tetragonal Ta5Nb4 in I4/mmm, +1.5% [001] uniaxial strain; DFT (PBEsol); volume 17.7 Å³ per atom
orthorhombic C2H2N2O in Pnma, under 3 GPa pressure; r²SCAN+D3(BJ)-ATM; volume 9.4 Å³ per atom
orthorhombic Cu3AsS4 in Pmm2; PET-OMat-S (machine-learned potential); volume 18.9 Å³ per atom [observed: Cu3AsS4 (Pmn21): volume = 18.46 Å³/atom (diffraction)]
monoclinic PbGe7SeTe7 in Cm, -4.5% [100] uniaxial strain; DFT (PBEsol); volume 26.5 Å³ per atom
Ta2Pd in I4/mcm; SOGGA; volume 16.9 Å³ per atom
hexagonal Ta6FeBi2 in P-62m; r2SCAN meta-GGA; volume 18.7 Å³ per atom
tetragonal ScCoC2 in P4/nmm; r2SCAN meta-GGA; volume 10.0 Å³ per atom
monoclinic Ga4N3P in Cm; DFT-LDA; volume 13.4 Å³ per atom
tetragonal ordered Ga0.6Al0.4As in I-4m2; PET-MAD-S 1.6 (machine-learned potential); volume 22.9 Å³ per atom
trigonal ordered In0.25Ga0.75As0.75Sb0.25 in P3m1; SOGGA; volume 25.2 Å³ per atom
tetragonal Y2W in I4/mmm, under 4 GPa pressure; SevenNet-0 (machine-learned potential); volume 25.9 Å³ per atom
orthorhombic Ag2ZnSnS4 in Ama2; SevenNet-l3i5 (machine-learned potential); volume 23.8 Å³ per atom
Mg2C in Fm-3m; vdW-DF-cx; volume 13.9 Å³ per atom
tetragonal CoCuSn in I4mm, under 8 GPa pressure; SevenNet-l3i5 (machine-learned potential); volume 13.6 Å³ per atom
C24H15AsF6O8S8 in P-1; SevenNet-l3i5+D3(BJ) (machine-learned potential); volume 11.5 Å³ per atom
cubic Mn in Pm-3n; DFT (PBEsol); volume 10.5 Å³ per atom [observed: Mn (I-43m): volume = 12.20 Å³/atom (diffraction)]
tetragonal LaIr2SnSi in I4mm; HSE06 hybrid DFT; volume 19.6 Å³ per atom
tetragonal Mn8Sn in I4/mmm, +1% [001] uniaxial strain; HSE06 hybrid DFT; volume 11.3 Å³ per atom
Ca2LaInSi in I4mm, -1% biaxial strain in the (001) plane; r2SCAN meta-GGA; volume 29.3 Å³ per atom
monoclinic CuZn2AlTe4 in C2; HSE06 hybrid DFT; volume 28.2 Å³ per atom
cubic TaNiAgAl in F-43m; DFT (PBEsol); volume 14.6 Å³ per atom
cubic InS in Fm-3m, under 1.5 GPa pressure; DFT-LDA; volume 20.8 Å³ per atom [observed: InS (Pnnm) at ambient pressure: volume = 23.29 Å³/atom (diffraction)]
Sn3Pt2Te10 in P-3m1; rev-vdW-DF2; volume 28.5 Å³ per atom
tetragonal Ti4WMn5 in P4/mmm; PET-OMat-S (machine-learned potential); volume 13.3 Å³ per atom
rhombohedral ZnSnF6 in R-3; rMS-RPBEl; volume 15.3 Å³ per atom [observed: volume = 13.55 Å³/atom (diffraction)]
orthorhombic Mo4Al3 in Fmmm; EAM (force field) (remark: doubtful: it relaxed to a cell whose proportions differ from the given one's by over 8%); volume 16.7 Å³ per atom
tetragonal Ag9Cu in P4/m, biaxially strained by -1.5% in the (100) plane; DFT (PBEsol); volume 16.0 Å³ per atom
tetragonal Hf3B2 in P4/mbm; PET-OMat-S (machine-learned potential); volume 14.6 Å³ per atom
antiperovskite Ba3SnO, +3% [001] uniaxial strain; MACE-MPA-0 (machine-learned potential); volume 33.7 Å³ per atom [observed: unstrained Ba3SnO (Pm-3m): volume = 32.34 Å³/atom (diffraction)]
tetragonal Cr4NbGa3 in I4/mmm; DFT (PBEsol); volume 13.6 Å³ per atom
CaN6 in Fddd, -1.2% biaxial strain in the (100) plane; r2SCAN meta-GGA; volume 13.0 Å³ per atom
trigonal MgYRh2Si2 in P-3m1; r2SCAN meta-GGA; volume 16.8 Å³ per atom